Calculated properties

ordered Cs$_{0.5}$K$_{0.5}$NbO$_3$ [No. 38] by r2SCAN -> theoretical smallest direct gap 3.485 eV
C$_4$N$_4$O$_4$Si [No. 14] by B3LYP -> theoretical smallest direct gap 7.622 eV
RhTeBr [No. 156] by DD-RSH-CAM -> theoretical smallest direct gap 2.133 eV
skippenite (Bi$_2$Se$_2$Te) [No. 166] by evGW0@r²SCAN -> theoretical smallest direct gap 1.102 eV [expt.: Bi2Se2Te (alloy, R-3m): band gap = 0.25 eV (ARPES at 10-80 K)]
C$_4$H$_{10}$N$_2$O$_4$ [No. 19], -0.5% biaxial strain in the (001) plane by optB88-vdW -> theoretical smallest direct gap 4.875 eV [expt.: unstrained C4H10N2O4 (P212121): optical gap = 5.1 eV (single crystal, UV-vis absorbance and diffuse reflectance edge)]
Mg4Cd4Te3SSe4 [P1], on the lattice of Mg4Pb4Te3SSe4 by MN12-SX -> theoretical smallest direct gap 1.933 eV
Ba$_4$AsTe$_2$I [No. 139], on the lattice of Ba4SbTe2I by M06-SX -> theoretical smallest direct gap 1.611 eV
HfSn4Se10 [P-3m1], -1% biaxial strain in the (0001) plane by HSE06@PBE -> theoretical smallest direct gap 1.594 eV
CsRbPtH$_4$ [No. 119] by HSE06 -> theoretical smallest direct gap 3.687 eV
InPS [C2/m] by M08-SO -> theoretical smallest direct gap 4.111 eV
ordered Sn$_{1.5}$Si$_{1.5}$N$_4$ [No. 5] by evGW0@r²SCAN -> theoretical smallest direct gap 3.112 eV
C22H10Cl4N2 [P-1], at 1.5 GPa by HSE06+D3 -> theoretical smallest direct gap 2.064 eV
TiSn$_3$S$_6$Se$_2$ [No. 166] by HSE06 -> theoretical smallest direct gap 1.242 eV, median energy of the optical transitions 5.066 eV
ZnO (zinc oxide) [No. 156], +3.6% biaxial strain in the (0001) plane, other dimensions held by M08-HX -> theoretical smallest direct gap 5.633 eV, median energy of the optical transitions 13.87 eV [expt.: unstrained ZnO (P63mc): band gap = 3.37 eV (300 K)]
C$_{18}$H$_{12}$N$_2$O$_2$ [No. 5], at 6 GPa by GLLB-SC -> theoretical smallest direct gap 3.758 eV
InAlP2 [P3m1] by evGW0@r²SCAN -> theoretical smallest direct gap 2.647 eV [expt.: Al0.5In0.5P (alloy, F-43m): smallest direct gap = 2.61 eV (film, 6e+17 carriers per cm³, p-type cladding layer in laser structure, photoreflectance)]
Ca$_3$SeO$_6$ [No. 148] by WC -> theoretical smallest direct gap 2.504 eV
CO2 [Pa-3], at 8 GPa by r²SCAN+D3(BJ) -> theoretical smallest direct gap 8.104 eV
SrLaGaO4 [I4mm], on the lattice of SrLaAlO4 by TASK -> theoretical smallest direct gap 4.918 eV
PSnF7 [P-1] by r²SCAN+rVV10+SOC -> theoretical smallest direct gap 5.437 eV
Al2LuYO6 [P-3m1], lattice parameters set to YLuSc2O6 values by CAM-B3LYP -> theoretical smallest direct gap 7.847 eV
C$_6$H$_9$FO$_4$ [No. 19], at 2 GPa by HSE06+D3(BJ) -> theoretical smallest direct gap 5.974 eV
BaNiF$_6$ (barium hexafluoronickelate(IV)) [No. 166], +4.5% biaxial strain in the (0001) plane, other dimensions held by PBEsol -> theoretical smallest direct gap 1.483 eV
B1 lithium hydride by PBEsol+D3(BJ) -> theoretical smallest direct gap 2.666 eV
LiLa2TaO6 [P21/c], +3.6% shear strain between [100] and [010] by DD-RSH-CAM -> theoretical smallest direct gap 6.962 eV
KHBr$_2$ [No. 140], +4.5% shear strain between [001] and [100] by PBE0 -> theoretical smallest direct gap 6.174 eV
CI2Se4 [Pna21] by HSE06+D3 -> theoretical smallest direct gap 2.490 eV, hole mass (harmonic mean over directions) 1.584 m_e
ordered Fr$_2$KI$_{0.5}$Cl$_{2.5}$ [No. 164], at 4 GPa by HSE06 -> theoretical smallest direct gap 4.491 eV, hole mass (harmonic mean over directions) 1.350 m_e
Ca2MgSO6 [Fm-3m] by PBEsol -> theoretical smallest direct gap 2.869 eV
Mg3HgZn4Se8 [P3m1], -3% biaxial strain in the (0001) plane by DSH -> theoretical smallest direct gap 1.845 eV
CS14 [R-3m] by r2SCAN -> theoretical smallest direct gap 2.922 eV
high-temperature hexagonal barium aluminate, +1.2% biaxial strain in the (0001) plane by mBJ -> theoretical smallest direct gap 6.403 eV [expt.: unstrained BaAl2O4 (P63): band gap = 5.8 eV (approximate)]